Calculated properties

According to r2SCAN meta-GGA, Mn3Pt [P-4m2] (-2.25% biaxial strain in the (001) plane) has a magnetic moment of 0.00 μB/atom.

At the GFN1-xTB (tight binding) level, CaF2-type nickel disilicide (+2% biaxial strain in the (001) plane) shows an energy relative to the unstrained cell of 0.282 meV/atom and a mean in-plane stress, positive in tension of 0.339 GPa.

At the GGA-PBEsol level, AuTe2I [Pmma] (remark: doubtful) shows a density of states within about 0.2 eV of the Fermi level of 0.115 states/eV per atom.

According to GGA-PBEsol, Li2InPb [Fm-3m] (+3% biaxial strain in the (001) plane) has a calculated band gap of 0.00 eV.

At the GW (G0W0 from PBE) level, cubic lanthanum aluminate [Pm-3m] (-1.5% uniaxial strain along [110]) shows a calculated band gap of 4.62 eV. In experiments on unstrained LaAlO3 (R-3c), the band gap is 5.6 eV (single crystal, optical measurement).

At the r2SCAN meta-GGA level, Hg4S2SeTe [Pmmm] shows a volume of 23.7 Å³/atom.

According to PET-MAD-S 1.6 (machine-learned potential), skutterudite cobalt triphosphide (+1.5% biaxial strain in the (111) plane, other dimensions held) has an energy relative to the unstrained cell of 6.164 meV/atom and a mean in-plane stress, positive in tension of 4.501 GPa.

According to GGA-PBE, Li2TaOsO6 [R3] (+2.4% biaxial strain in the (0001) plane, other dimensions held) has a density of states within about 0.2 eV of the Fermi level of 0.297 states/eV per atom, a spin polarisation near the Fermi level of 35.64 %, a largest spin moment on one atom of 1.738 μB, an energy relative to the unstrained cell of 10.33 meV/atom and a mean in-plane stress, positive in tension of 6.559 GPa.

According to GGA-PBEsol, Ba2BiPbS6 [C2/m] (remark: without LO-TO splitting) has a highest zone-center phonon of 277 cm-1.

According to PBE+D3(BJ), W3MoSe8 [Imm2] (-4.5% biaxial strain in the (010) plane) has a longest distance from Mo to its first shell of neighbours of 2.507 Å and a strain normal to the (010) plane of 1.867 %.

According to Stillinger-Weber (force field), hexagonal cadmium telluride has an elastic constant C44 of 18.21 GPa, a Poisson's ratio (Hill average) of 0.298, a longitudinal speed of sound in a polycrystal of 3.437 km/s, a transverse speed of sound in a polycrystal of 1.844 km/s and an elastic Debye temperature of 189.3 K. In the lab, CdTe (F-43m) shows a Debye temperature of 160 K (calorimetric, limit T to 0 K). In the lab, CdTe (zincblende, F-43m) shows a Poisson's ratio of 0.41, a longitudinal speed of sound of 3.35 km/s and a transverse speed of sound of 1.7 km/s (300 K).

According to r2SCAN meta-GGA, TiW3Si8 [Immm] has a volume of 13.5 Å³/atom.

According to SevenNet-l3i5 (machine-learned potential), HfCrSb2 [P-3m1] (remark: not the ground state) has a bulk modulus of 63 GPa.

According to r2SCAN meta-GGA, Pt3CdO6 [Cmmm] (remark: doubtful) has a hole mass (harmonic mean over directions) of 0.999 m_e.

At the r2SCAN meta-GGA level, a sheet of Ga2SeS (+1% biaxial strain in its plane) shows a calculated smallest direct gap of 2.348 eV.

At the DFT-LDA level, an isolated sheet of indium monotelluride (InTe) shows a calculated smallest direct gap of 1.765 eV.